Crystal & Symmetry & Case & Functional & Calculated minimum vertical band gap [eV] & expt. \\
\hline
CdI2-type Se2Sn & - & - & PBE+D3 & 0.710 & smallest direct gap 1.97 eV (CdI2 type, single crystal, 77 K, allowed direct transitions, optical absorption edge) \\
Pb2SSe & Pmn21 & (100) surface, 8.6 Å film & DFT (PBEsol) & 1.090 & bulk PbS0.5Se0.5 (alloy, Fm-3m): band gap 0.33 eV (300 K) \\
ZrTiSnSe6 & Cm & sheet, 1 layer & PBE+D3(BJ) & 0.457 & - \\
orthorhombic SiP2 & Pbam & sheet, 1 layer & HSE06@PBE & 2.258 & bulk SiP2 (Pbam): optical gap 1.89 eV (300 K, optical absorption) \\
wurtzite CdSe(10-10) surface & #186 & 3.7 Å thick & HSE06@PBE & 2.529 & bulk CdSe (P63mc): band gap 1.7 eV (bulk) \\
ordered Hf0.75Zr0.25Se2 & #10 & - & DFT (PBE) & 0.395 & - \\
GeS2Se4Sn2 & #8 & nanosheet, layer number N = 1 & PBE+D3(BJ) & 0.382 & - \\
Ge3Si2Sn & #44 & - & PBE0@PBE & 1.857 & - \\
IIn & #63 & - & PBE0@PBE & 2.431 & - \\
AsGa2In2P3(11-20) surface & #160 & 4.1 Å thick & HSE06 hybrid DFT & 2.644 & - \\
ordered Ge0.5Si0.5O2(010) surface & #14 & 6.5 Å thick & HSE06@PBE & 4.851 & - \\
ordered Mg0.5Zn0.5O & #26 & - & HSE06@PBE & 3.732 & Mg0.5Zn0.5O (alloy, P63mc): band gap 4.5 eV (film) \\
ZnS & - & (10-10) film, about 10 Å thick & DFT (PBE) & 2.240 & - \\
rutile SnO2 & P42/mnm & (110) surface, 13.5 Å film & HSE06@PBE & 2.375 & bulk SnO2 (rutile, P42/mnm): band gap 3.8 eV (powder, UV-vis-NIR diffuse reflectance) \\
fluorite CdF2(111) surface & #225 & 9.5 Å thick & PBE0@PBE & 6.187 & bulk CdF2 (Fm-3m): smallest direct gap 8.4 eV \\
S3SeTeZn5(100) surface & #44 & 3.9 Å thick & LAK & 2.214 & - \\
ordered Cd0.5Zn0.5Se(11-20) surface & #156 & 8.3 Å thick & DFT (PBE) & 1.815 & bulk Cd0.5Zn0.5Se (alloy, F-43m): band gap 2.1 eV (experimental value quoted from Adachi's 2009 compilation) \\
ordered In0.5Ga0.5S & #160 & nanosheet, N = 4 layers & HSE06@PBE & 1.571 & - \\
O4TaY(100) surface & #4 & 10.3 Å thick & HSE06@PBE & 4.905 & bulk O4TaY (C2/c): band gap 5.0 eV (transmittance) \\
corundum-type Ga2O3 & - & - & PBE0@PBE & 5.386 & smallest direct gap 5.3 eV (α (corundum)) \\
alpha-quartz GeO2 & P3221 & - & HSE06 hybrid DFT & 5.141 & band gap 6.6 eV (hexagonal, quartz type) \\
orthorhombic MgN2Si(100) surface & #33 & 13.2 Å thick & AM05 & 2.442 & MgN2Si (Pna21): smallest direct gap 6.35 eV (film, optical transmittance) \\
S2SnZn & #160 & nanosheet, N = 4 layers & PBE0@PBE & 2.422 & - \\
stishovite (O2Si) & #136 & (110) surface, 12.0 Å thick & HSE06@PBE & 5.909 & bulk O2Si (P42/mnm): optical gap 8.75 eV (single crystal, 290 K, optical absorption threshold) \\